Simulation summary

[AM05] bismuth-V: DOS near E_F (about ±0.2 eV) = 0.640 states/eV per atom, mean Fermi velocity ⟨v_F⟩ = 13.83 10⁵ m/s
[PBEsol] CuMgSe2 in R3m, no. 160, under uniaxial strain of +1% in the [0001] direction: V/N = 22.9 A^3/atom
[WC] ScGaO3 in R32, no. 155: electron effective mass = 0.44 m0
[r²SCAN] MnTe in P63/mmc: highest spin moment of any atom = 4.106 μB; vs experimental value: ordered moment = 4.62 μB (for Mn, at 2 K, by neutron diffraction, on a single crystal)
[PBEsol] Sn3GeO8 in Cmmm, no. 65: harmonic mean of the directional hole effective masses = 1.419 m0
[r²SCAN+rVV10] H4MnO2Br2 in C2/m, no. 12 (remark: not the ground state): highest spin moment of any atom = 4.538 μB
[PBEsol] Hg3SeTe2 in P3m1, no. 156: a-axis lattice constant = 4.518 Å, lattice parameter c = 22.11 Å, density = 7.952 g/cm^3, mean NN distance = 2.735 Å
[PBEsol] NbTiN2 in R3m, no. 160 (remark: doubtful): Drude ħω_p (c-axis component) = 4.732 eV; vs experimental value: Ti0.5Nb0.5N (alloy, Fm-3m): plasma energy = 8.67 eV (film, ellipsometry)